First-principles data

crystal & space group & system & theory & result & lab value \\
\hline
MgZn2O3 & P63mc & - & PBE0@PBE & calculated minimum direct band gap 3.945 eV & MgZn2O3 (alloy, P63mc): band gap = 3.99 eV (film, optical transmission) \\
PbPdCo2O4 & P2/m & -0.75% uniaxial deformation along [010] & PBEsol & calculated band gap 0.0 eV & - \\